Simulation summary

When unstrained Sn (I41/amd) is measured, the volume is 27.05 Å³/atom (diffraction). beta-Sn (-2% equibiaxial strain in (001)) was studied in PET-MAD-S 1.6 (machine-learned potential), where its volume equals 26.9 Å³/atom.
Within SevenNet-l3i5 (machine-learned potential), SiWO5 [I4mm] is found to have a lowest optical phonon at the zone centre (negative if imaginary) of -169.6 cm⁻¹.
ZnGe2O5 [P-1] was studied in rigid-ion Morse (force field), where its volume equals 10.6 Å³/atom.
Ag2PbO2 [C2/c] was studied in HSE06, where its calculated smallest direct gap equals 2.510 eV.
Hf2Zr5CN6 [Cm] was studied in PBE, where its calculated band gap equals 0.00 eV.
Hf2Zr3O10 [I4/mmm] (+3.6% equibiaxial strain in (001)) was studied in PBEsol, where its strain normal to the (001) plane equals -1.211 %.
Within PET-OMat-S+D3(BJ) (machine-learned potential), In3PAs2 [P6_3mc] (remark: without LO-TO splitting) is found to have a highest zone-center phonon frequency of 312 cm-1.
Within SevenNet-0 (machine-learned potential), HgCdSSe [Pmm2] is found to have a lowest optical phonon at the zone centre (negative if imaginary) of 27.63 cm⁻¹.
Within LDA, NbPF [P-6m2] is found to have a density of states within about 0.2 eV of the Fermi level of 0.426 states/eV per atom.
Within PBE, B1 InN (at the lattice parameters of ScN) is found to have a mean distance to the nearest neighbour of 2.253 Å and a mean distance from the In site to its 6 nearest neighbours of 2.253 Å.
In the lab, unstrained CdTe (zincblende, F-43m) shows a hole mass of 0.66 m_e. Within GLLB-SC, CdTe (uniaxial [110] strain of -2.4%) is found to have a hole mass (harmonic mean over directions) of 0.202 m_e.
Within PET-OMat-S (machine-learned potential), Be3ZnS3Se [R3m] is found to have an elastic constant C44 of 46.28 GPa, a Poisson's ratio (Hill average) of 0.234, a longitudinal speed of sound in a polycrystal of 6.632 km/s, a transverse speed of sound in a polycrystal of 3.907 km/s and an elastic Debye temperature of 505.4 K.
Within PBEsol, Ru7Rh3 [P-6m2] (applied [1-100]–[0001] shear of +4.5%) is found to have a density of states within about 0.2 eV of the Fermi level of 0.973 states/eV per atom, an energy relative to the unstrained cell of 11.75 meV/atom and a shear stress of 6.042 GPa.
Within optB88-vdW, ZrBr [R-3m] is found to have a mean Fermi velocity of 1.564 10⁵ m/s.
Within PET-MAD-S 1.6 (machine-learned potential), BaSrZr2O6 [Fm-3m] (-0.8% equibiaxial strain in (111)) is found to have a volume of 14.4 Å³/atom.
Within r2SCAN, CdAg [Pm-3m] is found to have a density of states within about 0.2 eV of the Fermi level of 0.244 states/eV per atom.
Within GFN1-xTB (tight binding), GeSi3C3Sn [R3m] (uniaxial [1-100] strain of +1%) is found to have a calculated band gap of 0.00 eV.
Within PET-OMat-S (machine-learned potential), SnHgSeTe [Pmm2] (uniaxial [010] strain of +1.5%) is found to have an energy relative to the unstrained cell of 1.343 meV/atom and a uniaxial stress, positive in tension of 0.930 GPa.
Within MACE-MPA-0 (machine-learned potential), La2ScAlO6 [P-6m2] (at the lattice parameters of Y2ScAlO6) is found to have a lowest optical phonon at the zone centre (negative if imaginary) of 84.53 cm⁻¹.
A 2D sheet of WS2 (biaxial in-plane strain ε = +2%) was studied in PBE, where its ionization energy equals 5.61 eV.
Within r2SCAN, Sr2ScNbO6 [I4/m] (uniaxial [100] strain of +1.5%) is found to have a lattice constant c of 8.145 Å, a density of 5.124 g/cm³, a mean distance to the nearest neighbour of 2.125 Å, a shortest distance from Sr to its first shell of neighbours of 2.617 Å, a longest distance from Sr to its first shell of neighbours of 2.880 Å and a mean transverse strain of -0.349 %.
B2NP [C2/m] was studied in PET-OMat-S+D3(BJ) (machine-learned potential), where its lowest optical phonon at the zone centre (negative if imaginary) equals 52.81 cm⁻¹.
PbCaTi2O6 [P4/mmm] was studied in MACE-MPA-0 (machine-learned potential), where its formation energy equals -2.83 eV/atom.
Ba2NdPaO6 [Fm-3m] was studied in MACE-MPA-0 (machine-learned potential) (remark: without LO-TO splitting), where its highest zone-center phonon frequency equals 739 cm-1.
Within PBEsol, Nb2NAsO [P2/m] is found to have a density of states within about 0.2 eV of the Fermi level of 0.537 states/eV per atom.
Within PET-OMat-S (machine-learned potential), TaVN2 [P3m1] is found to have a volume of 11.5 Å³/atom.
Within PBEsol, defect chalcopyrite MnGa2S4 (antiferromagnetic order between adjacent (001) planes) is found to have a largest spin moment on one atom of 4.032 μB and an energy relative to the ferromagnetic start of -9.81 meV per Mn atom.
Experiment gives BaMnO3 (P63/mmc) a volume of 13.54 Å³/atom (diffraction). 2H-BaMnO3 [P6_3/mmc] was studied in PET-OMat-S (machine-learned potential) (remark: not the ground state), where its volume equals 14.4 Å³/atom.
WMo [Cmme] was studied in PBEsol, where its volume equals 15.5 Å³/atom.
Within SevenNet-l3i5 (machine-learned potential), FeWN2 [P-6m2] is found to have a formation energy of -0.28 eV/atom.
Within PBEsol, WTaGeSi3 [P4mm] is found to have a lattice constant a of 3.255 Å, a lattice constant c of 8.074 Å, a density of 10.13 g/cm³, a mean distance to the nearest neighbour of 2.640 Å, a shortest distance from Ta to its first shell of neighbours of 2.659 Å and a longest distance from Ta to its first shell of neighbours of 2.733 Å.
Within HSE06@PBE, Ca3Zn2CdS3Se3 [P31m] is found to have a calculated band gap of 2.42 eV.